{"formula": "Ti4PdPt3Sn4", "sg": "P-43m", "xc": "PBEsol", "elastic constant C44 [GPa]": 68.18, "ν (Hill average)": 0.324, "isotropic aggregate V_P [km s⁻¹]": 4.819, "polycrystalline transverse sound velocity [km s⁻¹]": 2.461, "Debye temperature from elastic constants [K]": 305.6}
{"formula": "InGa2Sb3As2P4", "sg": "P1", "xc": "PET-MAD-S 1.6 (machine-learned potential)", "lowest Γ-point phonon frequency excluding acoustic modes (imaginary reported as negative) [cm-1]": 55.30}
{"formula": "Ga2PBr", "sg": "R3m", "xc": "rev-vdW-DF2", "enthalpy of formation [eV per atom]": -0.34}
{"formula": "HfCl3", "sg": "P63/mcm", "case": "at 1 GPa", "xc": "r2SCAN+D3(BJ)", "remark": "doubtful", "near-Fermi-level density of states (DOS, window half-width ≈ 0.2 eV) [states/eV per atom]": 0.298}
{"formula": "Sn4Se3S", "sg": "Pm-3m", "case": "(111) in-plane biaxial strain of +3.6%", "xc": "PBE", "calculated E_g [eV]": 0.00, "observed": "unstrained Sn4Se3S (alloy, Pnma): band gap = 0.94 eV (300 K)"}
{"formula": "Si3C5", "sg": "P-43m", "xc": "GFN1-xTB (tight binding)", "remark": "without LO-TO splitting", "highest phonon wavenumber at q = 0 (without LO–TO splitting) [cm-1]": 827}
{"formula": "rock-salt ZrO", "sg": "Fm-3m", "xc": "r2SCAN", "remark": "doubtful", "near-Fermi-level density of states (DOS, window half-width ≈ 0.2 eV) [states/eV per atom]": 0.419}
{"formula": "CsCl-type SiRu", "xc": "AM05", "cell volume per atom [Å³ per atom]": 12.3}
{"formula": "alpha-ThSi2-type calcium disilicide", "xc": "PBEsol", "theoretical density [g/cm3]": 2.660, "nearest-neighbor distance averaged over all atoms [Å]": 2.548, "unit-cell edge length a [Å]": 4.223, "c lattice constant [Å]": 13.48, "shortest interatomic distance involving Ca [Å]": 3.067, "observed": "density = 2.58 g/cm³ (α-ThSi2 type, high-pressure high-temperature synthesised form, X-ray diffraction), a = 4.283, c = 13.52 Å"}
{"formula": "anatase titanium dioxide", "xc": "PET-MAD-S 1.6+D3(BJ) (machine-learned potential)", "cell volume per atom [Å³ per atom]": 11.2, "observed": "volume = 11.36 Å³/atom (diffraction)"}
{"formula": "wurtzite gallium phosphide", "sg": "P63mc", "case": "(0001) in-plane biaxial strain of +1.5%", "xc": "PBEsol", "remark": "doubtful", "average ε_∞": 10.55, "polarization-averaged long-wavelength refractive index": 3.248, "observed": "unstrained GaP (F-43m): electronic permittivity = 9.075 (single crystal), refractive index = 3.31 (visible)"}
{"formula": "Be12Cr", "sg": "I4/mmm", "case": "in the unit cell of Be12Ta", "xc": "PBEsol", "net spin moment [μ_B/atom]": 0.12, "observed": "unstrained Be12Cr (Mn12Th type, I4/mmm): saturation moment per atom = 0.023 μB"}
{"formula": "Cu2InAlO4", "sg": "C2/m", "case": "(010) in-plane biaxial strain of +1%", "xc": "r2SCAN+rVV10", "calculated E_g [eV]": 1.13}
{"formula": "In2GaSb3", "sg": "Cc", "xc": "r2SCAN", "remark": "doubtful: the gap is so narrow that the bands may be crossed or inverted", "calculated E_g [eV]": 0.11}
{"formula": "SrCaRu2O6", "sg": "Imm2", "case": "-1.5% uniaxial strain along [100]", "xc": "PBEsol", "net spin moment [μ_B/atom]": 0.36}
{"formula": "Sr2HfZrO6", "sg": "Fm-3m", "xc": "WC", "direction-averaged hole mass m_h (harmonic mean) [m_0]": 1.216}